NbTiCN [P3m1] / PET-OMat-S (machine-learned potential) / lowest optical phonon at the zone centre (negative if imaginary): 137.6 cm⁻¹
AgSb [P-6m2] / PET-MAD-S 1.6 (machine-learned potential) (remark: without LO-TO splitting) / top optical phonon: 127 cm⁻¹
B1 LiF, pressure: 20 GPa / PBE (remark: without LO-TO splitting) / top optical phonon: 440 cm⁻¹ [observed: LiF (Fm-3m) at ambient pressure: highest zone-centre phonon 305.2 cm⁻¹]
zincblende ZnSe / PW91 / volume: 23 Å³ per atom [observed: volume 22.55 Å³/atom (diffraction)]
wurtzite AlN [P63mc], +2% biaxial strain in the (0001) plane, other dimensions held / PBEsol / theoretical band gap: 3.7 eV [observed: unstrained AlN (P63mc): band gap 6.1 eV (direct)]
TaRuRhAl [P4mm] / PBEsol (remark: without LO-TO splitting) / top optical phonon: 340 cm⁻¹
SrZn2As2 [P-3m1] / HSE06@PBE / theoretical band gap: 1.1 eV
Mo3Ir [P-6m2] / RPBE / volume: 16 Å³ per atom
SiC [P-6m2], -1% (0001) biaxial strain / LDA / volume: 13 Å³ per atom [observed: unstrained SiC (24-layer polytype, R3m): volume 10.37 Å³/atom (diffraction)]
zincblende ZnS [F-43m], -1.5% (001) biaxial strain / PBEsol (remark: without LO-TO splitting) / top optical phonon: 290 cm⁻¹ [observed: unstrained ZnS (F-43m): highest zone-centre phonon 277 cm⁻¹ (Raman scattering at room temperature)]
B1 MgTe / PET-OMAD-S (machine-learned potential) (remark: without LO-TO splitting) / top optical phonon: 154 cm⁻¹ [observed: MgTe (phase not stated): zone-centre TO phonon 235 cm⁻¹ (300 K, Raman spectroscopy)]
CaMg2As2 [P-3m1], pressure: 4 GPa / PBEsol / static permittivity: 14